Calculated properties

cubic spinel CdIn₂O₄, ε_biax = -1.2% in the (111) plane by r²SCAN → calculated minimum direct energy gap 1.676 eV
GeGa₂O₄ [Ama2, #40] by LDA (remark: doubtful) → mh* (harmonic average over directions) 1.874 m_e
NaZrS₂ [R3̄m, #166] by r²SCAN → lattice parameter a 3.676 Å, c-axis lattice parameter 20.31 Å, theoretical density 3.738 g/cm³, mean nearest-neighbor separation 2.667 Å [experiment: a = 3.666 Å]
ordered RbIn₂I₀.₅Cl₀.₅Br₂ [Cmmm, #65] by LDA → volume per atom 34.4 Å3/atom
SeO₃ [Pnna, #52] by PBEsol (remark: doubtful: two programs disagree under PBEsol) → orientation-averaged phonon thermal conductivity at room temperature 14.24 W/(m K), isotopically pure lattice thermal conductivity κ_pure at room temperature, averaged over x, y and z 14.47 W/(m K)
LiAgAl₂S₄ [I4̄, #82] by r2SCAN+D3(BJ) → mh* (harmonic average over directions) 1.562 m_e
GaAl2N2P [Cm], +1.2% biaxial strain in the (100) plane by PET-OMat-S (machine-learned potential) → orientation-averaged phonon thermal conductivity at room temperature 33.76 W/(m K), isotopically pure lattice thermal conductivity κ_pure at room temperature, averaged over x, y and z 34.65 W/(m K)
gray antimony (Sb), ε_biax = -1.5% in the (101̄0) plane by HSE12s → volume per atom 30.6 Å3/atom [experiment: unstrained Sb (R-3m): volume = 30.14 Å³/atom (diffraction)]
HfTi₂Zn₃ [P4/mmm, #123] by PBEsol → lowest ω_opt(Γ) (< 0 if imaginary) 100.2 cm⁻¹
Sr₂AlO₃H [I4mm, #107], ε_biax = -3% in the (110) plane by r²SCAN (remark: without LO-TO splitting) → maximum zone-center phonon frequency (no LO-TO splitting) 1027 cm⁻¹
Y₃PtZn₂ [P4/mmm, #123] by PBEsol → single-crystal elastic constant C33 111.3 GPa, single-crystal elastic constant C44 45.70 GPa, direction-averaged Drude plasma frequency 3.710 eV, basal-plane Drude plasma energy ħω_p 4.064 eV, ħω_p,c 2.872 eV, orientation-averaged ρλ product 15.66 10⁻¹⁶ Ω m²
ordered Mg₀.₄Zn₀.₆S₀.₂Te₀.₈ [R3m, #160] by r2SCAN+SOC → volume per atom 28.7 Å3/atom
MnO₂ [Pnnm, #58], external pressure of 4.5 GPa by PBEsol → magnetic moment 1.00 μB/atom
CsLaSTe [R3m, #160] by r²SCAN → lowest ω_opt(Γ) (< 0 if imaginary) 51.75 cm⁻¹, orientation-averaged phonon thermal conductivity at room temperature 1.658 W/(m K), κL perpendicular to c at room temperature 1.928 W/(m K), lattice contribution to the c-axis thermal conductivity at room temperature 1.119 W/(m K), isotopically pure lattice thermal conductivity κ_pure at room temperature, averaged over x, y and z 1.665 W/(m K)
BaSiF₆ [Fm3̄m, #225] by LDA → static dielectric constant ε0 4.5
Ti₃MoSi₂ [P3̄m1, #164] by PBEsol → resistivity ρ at 300 K 62.6 μΩ cm